DFT results

[r2SCAN+rVV10] Pa2TeCl8 (C2/m, #12): average volume per atom = 34.5 Å^3/atom
[r2SCAN+rVV10] K6CsO2 (P-31m, #162): average volume per atom = 55.1 Å^3/atom
[r²SCAN] AlCoZr4 (P4/mcc, #124): average volume per atom = 19.8 Å^3/atom
[r²SCAN] CoTeSe (P213, #198): average volume per atom = 19.3 Å^3/atom
[r²SCAN] YTaON2 (P-1): average volume per atom = 12.3 Å^3/atom
[r²SCAN] Ir3TiSc2 (Cmmm, #65): average volume per atom = 16.1 Å^3/atom
[r²SCAN] Fe3Nb (P63/mmc, #194): average volume per atom = 13.3 Å^3/atom
[r2SCAN+rVV10] brucite Mg(OH)2 (P-3m1): average volume per atom = 7.8 Å^3/atom [lab value: volume = 8.20 Å³/atom (diffraction)]
[r²SCAN] RhZr5 (Cmmm, #65): average volume per atom = 21.3 Å^3/atom
[r²SCAN] Pu3BaK4O12 (Im-3m, #229): average volume per atom = 16.6 Å^3/atom
[r²SCAN] PdCu6Au (P-6m2): average volume per atom = 12.7 Å^3/atom
[r²SCAN] CuPd3Fe (Cmcm, #63): average volume per atom = 13.8 Å^3/atom
[r2SCAN+rVV10] C9H12O4 (P1, #1): average volume per atom = 8.4 Å^3/atom
[r2SCAN+U] Cu2AgNaF8 (I-4, #82): average volume per atom = 12.3 Å^3/atom
[r²SCAN] Fr3KF4 (Cmmm): average volume per atom = 26.8 Å^3/atom
[r2SCAN+rVV10] C21H13ClO (P-1, #2): average volume per atom = 9.9 Å^3/atom
[r2SCAN+U] PuInF6 (Fm-3m, #225): average volume per atom = 20.9 Å^3/atom
[r2SCAN+rVV10] Eu2CaPo3 (P-3m1, #164): average volume per atom = 36.2 Å^3/atom
[r²SCAN] ScEuAs (I4/mmm, #139): average volume per atom = 24.6 Å^3/atom
[r²SCAN] Al3RhZr2 (R-3m, #166): average volume per atom = 17.1 Å^3/atom
[r²SCAN] ZrSc7 (Pmm2, #25): average volume per atom = 24.7 Å^3/atom
[r2SCAN+U] NaMn2H2Si3BO11 (P-1): average volume per atom = 10.6 Å^3/atom
[r²SCAN] Ga2ZnAg2Mg4 (P-1, #2): average volume per atom = 18.5 Å^3/atom
[r²SCAN] NiP4 (P21/c, #14): average volume per atom = 15.1 Å^3/atom
[r²SCAN] BiAuPd3 (P21/m, #11): average volume per atom = 17.4 Å^3/atom
[r²SCAN] AgVS2 (C2/m): average volume per atom = 19.2 Å^3/atom
[r2SCAN+rVV10] LaPb6O7Cl (C2/m, #12): average volume per atom = 20.5 Å^3/atom [lab value: volume = 20.70 Å³/atom (293 K, diffraction)]
[r²SCAN] CaCs6F8 (R-3, #148): average volume per atom = 24.2 Å^3/atom
[r²SCAN] Pt9Co4Ti11 (P2/m, #10): average volume per atom = 14.5 Å^3/atom
[r²SCAN] PdRa2O3 (Immm, #71): average volume per atom = 18.9 Å^3/atom
[r2SCAN+rVV10] Rb2SeBr4Cl2 (I4/mmm, #139): average volume per atom = 30.4 Å^3/atom
[r²SCAN] Rb6TeO6 (R-3, #148): average volume per atom = 20.6 Å^3/atom